Computed values

* rhombohedral ordered InSe₀.₅S₀.₅ in R3m: PBE+D3(BJ) lattice constant a 3.957 angstrom, lattice parameter c 24.51 angstrom, ρ 5.105 g/cm³, mean nearest-neighbor separation 2.598 angstrom
* Ru3Ga4 in C2/m: PBEsol lattice constant a 11.64 angstrom, b lattice parameter 4.067 angstrom, lattice parameter c 5.098 angstrom, ρ 8.540 g/cm³, mean nearest-neighbor separation 2.514 angstrom, conventional unit cell angle β 110.3 °
* trigonal Al₂InP₃ in P3m1: PBEsol lattice constant a 3.961 angstrom, lattice parameter c 9.717 angstrom, ρ 3.291 g/cm³, mean nearest-neighbor separation 2.389 angstrom, d_min(Al–first shell) 2.352 angstrom, largest Al–ligand distance in the first coordination shell 2.404 angstrom
* Al2NP in P3m1, -2% biaxial strain in the (11-20) plane: PBE lattice constant a 3.448 angstrom, lattice parameter c 5.676 angstrom, ρ 2.763 g/cm³, mean nearest-neighbor separation 2.012 angstrom, d_min(Al–first shell) 1.888 angstrom, largest Al–ligand distance in the first coordination shell 2.074 angstrom
* Ca2Si3C in R32, +2.4% uniaxial strain along [1-100]: PBE lattice constant a 8.484 angstrom, lattice parameter c 10.65 angstrom, ρ 2.699 g/cm³, mean nearest-neighbor separation 2.306 angstrom, d_min(Si–first shell) 1.971 angstrom, largest Si–ligand distance in the first coordination shell 1.979 angstrom
* LaTaO4 in Cmc21, -3.6% biaxial strain in the (001) plane: PBE lattice constant a 3.829 angstrom, b lattice parameter 14.45 angstrom, lattice parameter c 5.901 angstrom, ρ 7.807 g/cm³, mean nearest-neighbor separation 2.018 angstrom, d_min(Ta–first shell) 1.887 angstrom; vs experiment: LaTaO4 (Cmc21): a = 3.935, b = 14.757, c = 5.633 Å (diffraction, on the paper's own axes)
* tetragonal SnHfSr₂S₆ in P4/mmm, at 2.5 GPa: PBEsol lattice constant a 6.885 angstrom, lattice parameter c 4.896 angstrom, ρ 4.756 g/cm³, mean nearest-neighbor separation 2.637 angstrom, mean bond length between the S site and its 2 nearest neighbours 2.439 angstrom
* orthorhombic V₂ZrHfSi₂Ge₂ in Pmm2, uniaxial [001] strain of -2.25%: PBEsol lattice constant a 3.956 angstrom, b lattice parameter 13.72 angstrom, lattice parameter c 4.648 angstrom, ρ 7.542 g/cm³, mean nearest-neighbor separation 2.633 angstrom, d_min(Zr–first shell) 2.696 angstrom
* hexagonal Fe₂RbCs₂F₉ in P6₃/mmc: PBE+U lattice constant a 6.325 angstrom, lattice parameter c 15.33 angstrom
* monoclinic MoW₃S₄Se₄ in Cm, -0.8% isotropic strain within the (100) plane: PBE+D3(BJ) lattice constant a 25.67 angstrom, b lattice parameter 3.190 angstrom, lattice parameter c 5.513 angstrom, ρ 8.188 g/cm³, mean nearest-neighbor separation 2.440 angstrom, d_min(S–first shell) 2.392 angstrom
* sanmartinite (zinc tungstate), -1% isotropic strain within the (100) plane: PBE lattice constant a 4.783 angstrom, b lattice parameter 5.760 angstrom, lattice parameter c 4.929 angstrom, ρ 7.660 g/cm³, mean nearest-neighbor separation 1.890 angstrom, d_min(W–first shell) 1.812 angstrom; vs experiment: ZnWO4 (wolframite, P2/c): a = 4.68, b = 5.712, c = 4.933 Å (powder x-ray diffraction, on the paper's own axes); unstrained ZnWO4 (wolframite, P2/c): density 7.872 g/cm³ (298 K, X-ray diffraction)
* Y3InN4 in R-3m, +1.2% biaxial strain in the (0001) plane: PBE lattice constant a 3.499 angstrom, lattice parameter c 32.94 angstrom, ρ 6.241 g/cm³, mean nearest-neighbor separation 2.435 angstrom, d_min(Y–first shell) 2.416 angstrom, largest Y–ligand distance in the first coordination shell 2.468 angstrom
* Al2PBr in R-3m, at 2 GPa: PBE lattice constant a 3.737 angstrom, lattice parameter c 19.80 angstrom, ρ 3.429 g/cm³, mean nearest-neighbor separation 2.623 angstrom, d_min(Al–first shell) 2.516 angstrom, largest Al–ligand distance in the first coordination shell 2.516 angstrom
* hexagonal NbGaC₂ in P6₃mc, -1.5% isotropic strain within the (11-20) plane: PBEsol lattice constant a 3.429 angstrom, lattice parameter c 10.13 angstrom, ρ 5.925 g/cm³, mean nearest-neighbor separation 2.017 angstrom, d_min(Ga–first shell) 2.047 angstrom, largest Ga–ligand distance in the first coordination shell 2.110 angstrom
* In2Ga3As5 in R3m, +1.5% biaxial strain in the (0001) plane: PBEsol lattice constant a 4.185 angstrom, lattice parameter c 50.25 angstrom, ρ 5.317 g/cm³, mean nearest-neighbor separation 2.495 angstrom, d_min(In–first shell) 2.596 angstrom, largest In–ligand distance in the first coordination shell 2.634 angstrom
* hexagonal AlScCu₂O₄ in P-6m2, +3% isotropic strain within the (11-20) plane: PBEsol lattice constant a 3.081 angstrom, lattice parameter c 23.41 angstrom, ρ 4.662 g/cm³, mean nearest-neighbor separation 1.918 angstrom, d_min(Sc–first shell) 2.080 angstrom, largest Sc–ligand distance in the first coordination shell 2.105 angstrom
* TaSnS2 in P63/mmc: r²SCAN lattice constant a 3.326 angstrom, lattice parameter c 17.52 angstrom, ρ 7.198 g/cm³, mean nearest-neighbor separation 2.559 angstrom; vs experiment: a = 3.305, c = 17.434 Å (295 K), density 7.31 g/cm³ (density from cell, neutron powder diffraction)
* orthorhombic MnTmSrO₄ in Pbcn: PBE+U lattice constant a 5.156 angstrom, b lattice parameter 13.46 angstrom, lattice parameter c 5.232 angstrom
* orthorhombic AuK₂As in Cmcm, -1% isotropic strain within the (001) plane: PBEsol lattice constant a 9.815 angstrom, b lattice parameter 7.471 angstrom, lattice parameter c 6.216 angstrom, ρ 5.102 g/cm³, mean nearest-neighbor separation 2.900 angstrom, d_min(Au–first shell) 2.490 angstrom
* GaBNP in P-6m2, +1% biaxial strain in the (0001) plane: PBE+D3(BJ) lattice constant a 3.233 angstrom, lattice parameter c 6.952 angstrom, ρ 3.312 g/cm³, mean nearest-neighbor separation 1.866 angstrom, d_min(B–first shell) 1.866 angstrom, largest B–ligand distance in the first coordination shell 1.866 angstrom
* rhombohedral ordered CdSe₀.₅Te₀.₅ in R3m, -2.4% isotropic strain within the (0001) plane: PBE lattice constant a 4.424 angstrom, lattice parameter c 22.63 angstrom, ρ 5.602 g/cm³, mean nearest-neighbor separation 2.710 angstrom, d_min(Cd–first shell) 2.669 angstrom, largest Cd–ligand distance in the first coordination shell 2.853 angstrom
* tetragonal CoAgCaAs₂ in I-4m2, -1% isotropic strain within the (001) plane: PBE lattice constant a 4.142 angstrom, lattice parameter c 11.13 angstrom, ρ 6.205 g/cm³, mean nearest-neighbor separation 2.673 angstrom, d_min(Co–first shell) 2.539 angstrom, largest Co–ligand distance in the first coordination shell 2.539 angstrom
* InGaAsSb in Pmm2: PBE lattice constant a 4.360 angstrom, b lattice parameter 4.393 angstrom, lattice parameter c 6.232 angstrom, ρ 5.304 g/cm³, mean nearest-neighbor separation 2.626 angstrom
* BaCaMn2O6 in P-6m2: PBE (remark: not the ground state) lattice constant a 5.568 angstrom, lattice parameter c 4.900 angstrom, ρ 4.837 g/cm³, mean nearest-neighbor separation 2.090 angstrom